Computed values

InAuO in P4/mmm, No. 123 by RPBE => average DOS within approximately ±0.2 eV of the Fermi level 0.307 states/eV per atom, ⟨vF⟩ 5.416 10⁵ m/s
CoPd in Fd-3m, No. 227 by DFT-PBEsol (remark: doubtful: it includes the strain energy of another functional's geometry) => formation enthalpy 0.1 eV per atom
AsSbSe3 in Pnma by PBEsol+D3(BJ)-ATM => average electron effective mass 0.22 m0
1T-HfS2 in P-3m1 by GW (G0W0 from PBE) => calculated electronic band gap 1.8 eV [expt.: band gap 2.01 eV (CdI2-type layered hexagonal, single crystal, 300 K, optical absorption)]
YSc2In2N5 in Imm2, No. 44, +0.8% (001) biaxial strain by DFT-PBE => E_strained − E_unstrained 1.855 meV per atom, half-trace of the in-plane stress tensor (compression negative) 2.837 GPa
ordered Ga0.375Al0.625N in P3m1, No. 156, P3m1-ordered, unlike-pair fraction 25% by DFT-PBEsol => volume per atom 11 A^3/atom
TaVO5 in C2/m by DFT-PBE => formation enthalpy -2.5 eV per atom
In4Al2P3Sb3 in P3m1, No. 156 by LAK (remark: doubtful: the gap is so narrow that the bands may be inverted) => average electron effective mass 0.09 m0
TiTaCo6 in P4/mmm, No. 123 by DFT-PBE => formation enthalpy -0.2 eV per atom
TiSiC2 in P3m1, No. 156, +2% (0001) biaxial strain by PET-OMat-S (machine-learned potential) => lowest q = 0 optical phonon frequency ν_opt (minus sign if imaginary) 198.7 cm⁻¹
sodium orthosilicate in P-1, No. 2 by PET-OMat-S (machine-learned potential) => volume per atom 13 A^3/atom [expt.: volume 12.71 Å³/atom (diffraction)]
In2GaAsSb2 in P3m1, +2% uniaxial strain along [1-100] by DFT-PBEsol => E_strained − E_unstrained 2.142 meV per atom, σ (uniaxial, tension positive) 1.228 GPa
Ti2GaSi in P63/mmc, No. 194 by DFT-PBE => volume per atom 17 A^3/atom
Sr2AlTaO6 in P4/mmm, +0.75% biaxial strain in the (110) plane by DFT-r2SCAN => lattice strain Δd/d0 of the (110) planes -0.445 %
NbNO in I41md, No. 109, at 8 GPa by PET-OMAD-S (machine-learned potential) => volume per atom 12 A^3/atom [expt.: NbNO (P21/c) at ambient pressure: volume 10.65 Å³/atom (diffraction)]
Na2BiSbO6 in R3, No. 146, (0001)-plane biaxial strain: +2%, cell clamped out of plane by DFT-PBE => half-trace of the in-plane stress tensor (compression negative) 4.487 GPa
Co4NiSi10 in R-3m, No. 166, +0.8% (10-10) biaxial strain by DFT (LDA) => calculated electronic band gap 0.0 eV
SnSeTe in P3m1, No. 156 by DFT (LDA) => average DOS within approximately ±0.2 eV of the Fermi level 0.523 states/eV per atom, ⟨vF⟩ 7.165 10⁵ m/s
PtCoSi in F-43m, No. 216 by DFT-PBE => volume per atom 14 A^3/atom
ordered Zr0.5Ti0.5O2 in Pmn21, No. 31, -1.5% (001) biaxial strain by DFT-PBE => lattice parameter a 3.094 angstrom, b-axis lattice constant 9.397 angstrom, c 4.843 angstrom, D_calc 4.790 g/cm³, ⟨dNN⟩ 2.002 angstrom, min. Ti–1NN distance 1.945 angstrom [expt.: unstrained Zr0.5Ti0.5O2 (orthorhombic, Pbcn): density 5.15 g/cm³ (theoretical density from unit cell)]
germanium selenide in P63mc, No. 186 by rVV10 => calculated smallest valence-to-conduction band gap at the same k-point 1.367 eV [expt.: GeSe (orthorhombic layered, Pnma): smallest direct gap 1.21 eV (300 K, photoreflectance)]
Pb2TiNbO6 in P4/mmm by DFT-PBEsol => magnetic moment per atom 0.0 μB per atom
HoAs in Fm-3m, +3% biaxial strain in the (110) plane by PET-OMat-S (machine-learned potential) (remark: not the ground state) => volume per atom 25 A^3/atom [expt.: unstrained HoAs (Fm-3m): volume 24.02 Å³/atom (diffraction)]
YSc2N3 in P-3m1, No. 164 by DFT-r2SCAN => modulus of rigidity (Hill average) 147.4 GPa, Young's modulus (Voigt–Reuss–Hill average) 353.1 GPa, c11 390.3 GPa, c12 100.4 GPa, c13 90.26 GPa
alpha-NaFeO2-type sodium indate in R-3m, No. 166, cell parameters taken from CuInO2 by DFT-PBE => lowest q = 0 optical phonon frequency ν_opt (minus sign if imaginary) -195.0 cm⁻¹
Al3P2As in P3m1, No. 156, +2.4% (0001) biaxial strain by DFT-PBE => volume per atom 23 A^3/atom
rock-salt silver chloride in Fm-3m, No. 225, strained +1.5% in shear between [001] and [110] by GW (G0W0 from PBE) => calculated electronic band gap 2.1 eV [expt.: unstrained AgCl (Fm-3m): band gap 3.2 eV (indirect)]
LaAg5 in P6/mmm, No. 191 by rSCAN => DOS at the Fermi level 0.496 states/eV per atom
rock-salt scandium nitride by DFT-PBEsol => volume per atom 11 A^3/atom [expt.: volume 11.46 Å³/atom (diffraction)]
HfGeSi2O8 in Pm, No. 6 by MACE-MPA-0 (machine-learned potential) (remark: without LO-TO splitting) => highest Γ-point phonon frequency 871 cm⁻¹
bismuth telluride in R-3m, No. 166 by PBE+D3(BJ) => lattice parameter a 4.378 angstrom, c 30.20 angstrom, D_calc 7.957 g/cm³, ⟨dNN⟩ 3.100 angstrom, min. Te–1NN distance 3.066 angstrom, distance from Te to its farthest first-shell neighbor 3.235 angstrom [expt.: a = 4.38, c = 30.36 Å (trigonal, layered), density 7.862 g/cm³ (tellurobismuthite, Bi2Te2S type, 298 K, X-ray diffraction)]
PtNi3Ge4 in P21/m, No. 11 by MACE-MPA-0 (machine-learned potential) => bulk elastic modulus 123 GPa